{"formula": "silver aluminium telluride", "sg": "#38", "experiment": "AgAlTe2 (I-42d): volume 29.31 Å³/atom (diffraction)", "xc": "r²SCAN", "volume [Å³ per atom]": 31.2}
{"formula": "MoSi2-type Ti2Pd", "sg": "I4/mmm", "experiment": "volume 16.00 Å³/atom (diffraction)", "xc": "PET-OMat-S (machine-learned potential)", "volume [Å³ per atom]": 16.2}
{"formula": "Y2Co4In3", "sg": "#164", "xc": "PET-OMat-S (machine-learned potential)", "volume [Å³ per atom]": 17.8}
{"formula": "FeCo3Al2", "sg": "#123", "case": "-0.5% strain applied along the [001] axis", "xc": "WC", "volume [Å³ per atom]": 11.3}
{"formula": "K3Na2AuO2Te", "sg": "#115", "case": "(001) in-plane biaxial strain of -1%", "xc": "HSE", "volume [Å³ per atom]": 26.6}
{"formula": "NiFe3O6", "sg": "#65", "xc": "PET-OMat-S (machine-learned potential)", "volume [Å³ per atom]": 10.8}
{"formula": "Fe3GeO4", "sg": "I-42m", "xc": "r²SCAN+rVV10", "remark": "not the ground state", "volume [Å³ per atom]": 12.7}
{"formula": "B7PAs2Sb4", "sg": "#160", "xc": "r²SCAN", "volume [Å³ per atom]": 16.0}
{"formula": "YNi4Cd", "sg": "#216", "xc": "r²SCAN", "volume [Å³ per atom]": 14.1}
{"formula": "TiW2Al6", "sg": "#21", "case": "at a pressure of 3 GPa", "xc": "GGA-PBEsol", "volume [Å³ per atom]": 15.2}
{"formula": "In2GaP3", "sg": "#71", "xc": "GGA-PBEsol", "volume [Å³ per atom]": 19.1}
{"formula": "CrPt6Au", "sg": "#123", "case": "spin-paired calculation", "xc": "r²SCAN", "volume [Å³ per atom]": 15.1}